1. Nd₃Zn₃Ge₄ (I4̄3d): r2SCAN+rVV10 density 7.23 g/cm³, energy above competing phases 155 meV/atom, states at Fermi level 0.35 per eV per atom
2. Be2MnF6 (C2/c): r2SCAN+U volume 12 Å³/atom
3. CaBe₂Si₂ (I4/mmm): DFT (r2SCAN) net magnetic moment 0.0 μB/atom
4. tetragonal strontium tungsten oxide: r2SCANh volume 15 Å³/atom
5. Sr2FePtO6 (P4mm): r2SCAN+U net magnetic moment 0.0 μB/atom
6. CsSiI₃ (R3m): r2SCAN+rVV10 net magnetic moment 0.0 μB/atom
7. Rb₃Mn₂Cl₈ (Amm2): r2SCAN+U (remark: the magnetic order is undecided) net magnetic moment 0.7 μB/atom
8. Cd2VO3(PO4) (P21/m): r2SCAN+U shear modulus 36 GPa, Young's modulus 97 GPa
9. BaCu₂TiSe₄ (P2/c): HSEsol theoretical least direct gap 2.24 eV, density 5.02 g/cm³, energy above competing phases -24 meV/atom
10. CoReO₄ (Cmmm): r2SCAN+U+rVV10 density 8.07 g/cm³, energy above competing phases -16 meV/atom
11. Heusler TbAg₂In: DFT-PBE density 9.41 g/cm³, energy above competing phases -39 meV/atom, states at Fermi level 0.36 per eV per atom
12. KSnN (P6₃mc): vdW-DF-cx theoretical least direct gap 1.32 eV
13. MgPb (R3̄m): DFT (r2SCAN) theoretical band gap 0.0 eV
14. RbGd2F7 (C2/m): DFT-PBE net magnetic moment 1.4 μB/atom
15. rhombohedral dichromium triselenide: DFT (r2SCAN) volume 20 Å³/atom; vs observed: volume 19.49 Å³/atom (diffraction)
16. Cd₃Fe(SO₄)₄ (Pm): DFT (r2SCAN) (remark: the magnetic order is undecided) net magnetic moment 0.2 μB/atom
17. TiRhSi (Pnma): DFT (r2SCAN) mean binding energy of H in the voids 0.01 eV per atom, swelling on filling with H 1.3 %, H atoms taken up per formula unit 0.5, energy above rivals once filled with H 16 meV per atom, mean binding energy of the H that fills it 0.01 eV
18. ReNClF₅ (P2₁/m): r2SCAN+rVV10 formation energy -1.7 eV/atom
19. Ti2Tc (I4/mmm): DFT (r2SCAN) formation energy -0.4 eV/atom
20. KPbAs (P6₃mc): DFT-PBE formation energy -0.3 eV/atom
21. Fe₄BP (Pmc2₁): DFT (r2SCAN) largest atomic moment 2.70 μB, magnetisation 1.57 T, size of the spin polarisation at Fermi level 76 %, lead of parallel spins over the best other order 21.5 meV per magnetic atom
22. NaFe₂F₆ (P2): r2SCAN+U energy above competing phases 44 meV/atom
23. SrPd2Hg (Fm-3m): DFT (r2SCAN) net magnetic moment 0.0 μB/atom
24. Na₂PtHg (Fm3̄m): DFT (r2SCAN) theoretical band gap 0.0 eV
25. KNaPdC2 (P21/m): DFT (r2SCAN) theoretical least direct gap 1.37 eV
26. P₂O₅ (phosphorus(V) oxide) (R3̄m): r2SCAN+rVV10 shear modulus 68.5 GPa, Young's modulus 163 GPa; vs observed: P2O5 (amorphous): shear modulus 12.1 GPa, Young's modulus 31.3 GPa (293 K)
27. SrMgMn₂Ge₂ (P4/nmm): DFT (r2SCAN) volume 22 Å³/atom
28. Ce₃Sn (Pm3̄m): DFT (r2SCAN) bulk modulus 38 GPa
29. Li₂Fe₃VO₈ (Imm2): r2SCAN+U largest atomic moment 3.81 μB, magnetisation 0.41 T, lead of parallel spins over the best other order -229 meV per magnetic atom
30. Na₂MnBr₂Cl₂ (Cmmm): DFT (r2SCAN) largest atomic moment 4.46 μB, magnetisation 0.00 T, lead of parallel spins over the best other order -1 meV per magnetic atom
31. Li₂ZnO₂ (I4̄2d): r2SCANh formation energy -1.8 eV/atom
32. MnF₄ (manganese(IV) fluoride) (I4̄2m), element: Li: r2SCAN+U mean binding energy of Li in the voids 5.77 eV per atom, mean voltage on filling with Li 5.77 V, swelling on filling with Li 0.7 %, Li atoms taken up per formula unit 0.5, energy above rivals once filled with Li 25 meV per atom